{"formula": "TlI-type SnS", "case": "ε_biax = -0.5% in the (100) plane", "xc": "GGA-PBE", "volume [Å³/atom]": 25, "experiment": "unstrained SnS (Pnma): volume = 24.31 Å³/atom (diffraction)"}
{"formula": "zinc manganese telluride ZnMnTe2", "sg": "Cm", "xc": "MACE-MPA-0 (machine-learned potential)", "volume [Å³/atom]": 31}
{"formula": "Ca3Gd4Pt4Sn13 intermetallic", "sg": "P4/m", "xc": "PBE+U", "volume [Å³/atom]": 26}
{"formula": "Sr3BAsO3", "sg": "P63/mmc", "xc": "MACE-MPA-0 (machine-learned potential)", "volume [Å³/atom]": 20}
{"formula": "cubic BaPbO3", "xc": "GGA-PBEsol", "volume [Å³/atom]": 16, "experiment": "BaPbO3 (C2/m): volume = 15.47 Å³/atom (diffraction)"}
{"formula": "barium zirconium titanium oxide Ba2ZrTiO6", "sg": "P4mm", "xc": "SevenNet-0 (machine-learned potential)", "volume [Å³/atom]": 14}
{"formula": "Ti2PdNiSi4", "sg": "Pm", "case": "+2.4% uniaxial strain along [001]", "xc": "PET-OMat-S (machine-learned potential)", "volume [Å³/atom]": 14}
{"formula": "indium gallium antimonide InGaSb2", "sg": "P3m1", "xc": "GGA-PBE", "volume [Å³/atom]": 33}